When NbW3Te8 in Pm is calculated with r²SCAN+D3(BJ)-ATM (remark: doubtful: it includes the strain energy of another functional's geometry), the ΔHf is -0.20 eV/atom. When SnSi3Ge3C in Cm is calculated with PET-MAD-S 1.6 (machine-learned potential), the ΔHf is 0.37 eV/atom. When Si3GeO8 in P3m1 is calculated with DFT-LDA (remark: doubtful: it includes the strain energy of another functional's geometry), the ΔHf is -2.76 eV/atom. We ran r2SCAN meta-GGA on HfZr3O8 in Immm and found that its ΔHf is -3.70 eV/atom. When a 2D sheet of Bi5SbTe9 is calculated with PBEsol+D3 (remark: doubtful: it includes the strain energy of another functional's geometry), the ΔHf is -0.09 eV/atom. When WTeMoO9 in P3m1 is calculated with DFT (PBEsol), the ΔHf is -1.67 eV/atom. We ran MACE-MPA-0 (machine-learned potential) on a 2D sheet of Hf3ZrSe8 and found that its ΔHf is -1.35 eV/atom. When W2HfTiO8 in Pmmm is calculated with DFT (PBEsol), the ΔHf is -2.54 eV/atom. We ran DFT (PBE) on Cr2PAs in Pmn21 (remark: doubtful: it includes the strain energy of another functional's geometry) and found that its ΔHf is -0.28 eV/atom. We ran rev-vdW-DF2 on SnGeBi2Sb2Te8 in C2/m and found that its ΔHf is -0.18 eV/atom. When FeNbTe3 in P21/m is calculated with PBE+D3(BJ), the ΔHf is -0.29 eV/atom. When HfTi2Zr3N4 in Cm is calculated with PW91, the ΔHf is -1.54 eV/atom. When K4HgP2 in R-3m is calculated with DFT (PBE) (remark: doubtful: it includes the strain energy of another functional's geometry), the ΔHf is -0.38 eV/atom. We ran DFT (PBEsol) on YFePt4 in P-6m2 and found that its ΔHf is -0.52 eV/atom. When IrCS4 in P21/c is calculated with SevenNet-l3i5 (machine-learned potential), the ΔHf is 0.13 eV/atom. We ran SevenNet-l3i5 (machine-learned potential) on Pd5Au3 in I4/mmm and found that its ΔHf is -0.07 eV/atom. We ran DFT (PBE) on Ta12GaGe3 in Fm-3 and found that its ΔHf is -0.13 eV/atom. When gamma-GaSe in R3m is calculated with MACE-MPA-0+D3(BJ) (machine-learned potential), the ΔHf is -0.60 eV/atom. As measured, GaSe (phase not stated) has a formation enthalpy of -146.4 kJ/mol (298 K). We ran DFT (PBEsol) on spinel Y2MgS4 in Fd-3m and found that its ΔHf is -1.94 eV/atom. We ran DFT-LDA on GaAlN2 in P3m1 (remark: doubtful: it includes the strain energy of another functional's geometry) and found that its ΔHf is -1.28 eV/atom. When In6Te3Se2S in Cm is calculated with SevenNet-l3i5+D3(BJ) (machine-learned potential), the ΔHf is -0.38 eV/atom. When Ga4TeSeS2 in Cm is calculated with rev-vdW-DF2, the ΔHf is -0.55 eV/atom. We ran MACE-MPA-0 (machine-learned potential) on CaMn2Se4 in Fd-3m (remark: not the ground state) and found that its ΔHf is -0.77 eV/atom. We ran MACE-MPA-0+D3(BJ) (machine-learned potential) on WSTe in R3m and found that its ΔHf is -0.46 eV/atom. When AuSn2 in Pbca is calculated with r2SCAN meta-GGA (remark: doubtful: it includes the strain energy of another functional's geometry), the ΔHf is -0.09 eV/atom. Experiment gives it a formation enthalpy of -42.5 kJ/mol (by solution calorimetry). We ran LAK on SnSi in P63mc and found that its ΔHf is 0.20 eV/atom. We ran revPBE on HfTiSi8C10 in Cm (remark: doubtful: it includes the strain energy of another functional's geometry) and found that its ΔHf is -0.14 eV/atom. We ran DFT (PBEsol) on D0a TaNi3 and found that its ΔHf is -0.38 eV/atom. When orthorhombic BaI2 in Pnma is calculated with DFT (PBE), the ΔHf is -1.95 eV/atom. When it is measured, the formation enthalpy is -602 kJ/mol, or -2.08 eV/atom (298 K). We ran DFT-LDA on a sheet of In2TeS (remark: doubtful: it includes the strain energy of another functional's geometry) and found that its ΔHf is -0.39 eV/atom. When ReW2MoTe8 in Pm is calculated with DFT (PBEsol) (remark: doubtful: it includes the strain energy of another functional's geometry), the ΔHf is -0.13 eV/atom. When TaNbAsP in Imm2 is calculated with DFT (PBEsol), the ΔHf is -0.86 eV/atom.